DFT results

| Crystal | Symmetry | Functional | Result | measured |
|---|---|---|---|---|
| Ti<sub>6</sub>NbIn<sub>5</sub> | Cmmm, orthorhombic | r2SCAN | electronic density of states at the Fermi level N(E<sub>F</sub>) 0.77 per eV per atom | - |
| C<sub>15</sub>H<sub>21</sub>NO<sub>2</sub> | P-1, triclinic | r2SCAN+rVV10 | hole band mass in a direction inclined at 12° to [001] 14 m0; hole effective mass at 20° from the normal to the ac plane 22 m0; valence-band hole effective mass at an angle of 21° to a 38 m0 | - |
| Mg<sub>2</sub>Zn<sub>2</sub>Ga | Immm, orthorhombic | r2SCAN | single-crystal elastic constant C44 24.3 GPa; single-crystal elastic constant C55 13.6 GPa; single-crystal elastic constant C66 47.5 GPa | - |
| Ruddlesden–Popper Sr<sub>4</sub>Cr<sub>3</sub>O<sub>10</sub> | - | r2SCAN+U shifted to the HSE06 gap | calculated optical absorption onset relative to E<sub>g</sub> 0.37 eV; direct optical absorption onset E<sub>onset</sub> at 10 μm⁻¹ 2.48 eV; α<sub>dir</sub>(589 nm) 0.011 per μm; ideal PCE at 0.5 μm absorber thickness (direct transitions only) 12.7 % | - |
| CoTa<sub>2</sub>S<sub>5</sub> | Cmcm, orthorhombic | r2SCAN+rVV10 | Drude plasma energy ħΩ_p 0.54 eV; root mean square (RMS) electron velocity on the Fermi surface 1.31 ×10⁵ m/s; resistivity–mean free path product (ρλ) 246 ×10⁻¹⁶ Ω m²; minimum plasma frequency 0.37 eV; ω<sub>p</sub>,max 0.76 eV; electrical resistivity times electron mean free path (ρ·λ) for transport along the best axis 134 ×10⁻¹⁶ Ω m² | - |
| Ac<sub>3</sub>Al<sub>5</sub>SnO<sub>14</sub> | P321, trigonal | HSE06 | calculated E<sub>g</sub> (direct) 5.61 eV; calculated fundamental gap including spin–orbit effects 5.49 eV; calculated smallest same-k valence-to-conduction gap with SOC 5.60 eV | - |
| FrY<sub>5</sub>S<sub>8</sub> | C2/m, monoclinic | r2SCAN+rVV10 | closest Y–S contact distance 2.65 Å; closest Fr–S contact distance 3.68 Å | - |
| ScTaAl<sub>2</sub> | Pmmm, orthorhombic | r2SCAN | magnetic moment per atom 0.00 Bohr magnetons per atom | - |
| V<sub>5</sub>MnRu<sub>2</sub> | I4/mmm, tetragonal | r2SCAN | small-sphere absorption in water over the 400–700 nm range 7.6 μm²/μm³; small-sphere absorption in water over the 700–1350 nm range 3.1 μm²/μm³ | - |
| Sn4Se5S | C2/m | r2SCAN+rVV10 | cell volume per atom 26.7 Å3/atom | - |
| LaAuGa | P-6m2, hexagonal | r2SCAN | La-5d N(E<sub>F</sub>) per eV per La atom 0.70; La-4f N(E<sub>F</sub>) per eV per La atom 0.079; Au-5d N(E<sub>F</sub>) per eV per Au atom 0.038; Ga-4s N(E<sub>F</sub>) per eV per Ga atom 0.019; Ga-4p N(E<sub>F</sub>) per eV per Ga atom 0.29 | - |
| Sc4MgRu3 | P4/mmm | r2SCAN | interband imaginary permittivity ε″ at 0.5 eV 79; interband imaginary permittivity ε″ at 0.75 eV 34; interband imaginary permittivity ε″ at 1 eV 24; interband imaginary permittivity ε″ at 1.25 eV 19; interband imaginary permittivity ε″ at 1.5 eV 26; interband imaginary permittivity ε″ at 2 eV 19 | - |
| Ba<sub>2</sub>Ag<sub>2</sub>Zn | C2/m, monoclinic | r2SCAN | per-atom electron population of the occupied Ba(5p) states 6.0; occupied Ba 5p band center relative to the Fermi level -14.31 eV; per-atom electron population of the occupied Ag(4d) states 9.9; occupied Ag 4d band center relative to the Fermi level -4.99 eV; per-atom electron population of the occupied Zn(3d) states 10; occupied Zn 3d band center relative to the Fermi level -7.56 eV | - |
| Li<sub>2</sub>ScNpCl<sub>8</sub> | P2/m, monoclinic | r2SCAN+rVV10 | μ_Np 3.63 μ_B | - |
| LaGe<sub>3</sub>N<sub>5</sub> | P2<sub>1</sub>2<sub>1</sub>2<sub>1</sub>, orthorhombic | r2SCAN | per-atom electron population of the occupied La(5d) states 1.2; centre of gravity of the occupied La 5d states with respect to the top of the valence band -2.03 eV; per-atom electron population of the occupied La(4f) states 0.2; centre of gravity of the occupied La 4f states with respect to the top of the valence band -1.38 eV; per-atom electron population of the occupied Ge(4s) states 0.8; centre of gravity of the occupied Ge 4s states with respect to the top of the valence band -9.74 eV | - |
| La<sub>2</sub>Cu<sub>5</sub>Ge<sub>3</sub> | Ibam, orthorhombic | r2SCAN | interband imaginary permittivity ε″ at 0.5 eV 100; interband imaginary permittivity ε″ at 0.75 eV 47; interband imaginary permittivity ε″ at 1 eV 32; interband imaginary permittivity ε″ at 1.25 eV 22; interband imaginary permittivity ε″ at 1.5 eV 15; interband imaginary permittivity ε″ at 2 eV 10 | - |
| CaPd<sub>2</sub>SnSb | P4/nmm, tetragonal | r2SCAN | ρλ figure of merit along the worst transport axis 16.5 ×10⁻¹⁶ Ω m² | - |
| LaPt3Sn | I4mm | r2SCAN | La-5d N(E<sub>F</sub>) per eV per La atom 0.51; La-4f N(E<sub>F</sub>) per eV per La atom 0.096; Pt-5d N(E<sub>F</sub>) per eV per Pt atom 0.26; Sn-5s N(E<sub>F</sub>) per eV per Sn atom 0.065; Sn-5p N(E<sub>F</sub>) per eV per Sn atom 0.44 | - |
| orthorhombic caesium tetraiodocadmate | - | r2SCAN+rVV10 | cell volume per atom 47.9 Å3/atom | Cs2CdI4 (P21/m): volume = 48.66 Å³/atom (295 K, diffraction) |
| Ca<sub>4</sub>RhIr | C2/c, monoclinic | r2SCAN | closest Ca–Rh contact distance 2.86 Å; closest Ca–Ir contact distance 2.88 Å | - |
| YRuRh2Ga4 | R-3m | r2SCAN | formation energy -0.68 eV per atom | - |
| Hf<sub>2</sub>TiN<sub>2</sub> | Pnma, orthorhombic | r2SCAN | DOS at E<sub>F</sub> with SOC 0.35 per eV per atom; cohesive energy with SOC 6.87 eV per atom | - |
| CsTl2AlF6 | R-3m | r2SCAN | cell volume per atom 20.0 Å3/atom | - |
| TaPd<sub>9</sub>Al<sub>2</sub> | P4/mmm, tetragonal | r2SCAN | Ta-5d N(E<sub>F</sub>) per eV per Ta atom 0.33; Pd-4d N(E<sub>F</sub>) per eV per Pd atom 0.31; Al-3p N(E<sub>F</sub>) per eV per Al atom 0.12 | - |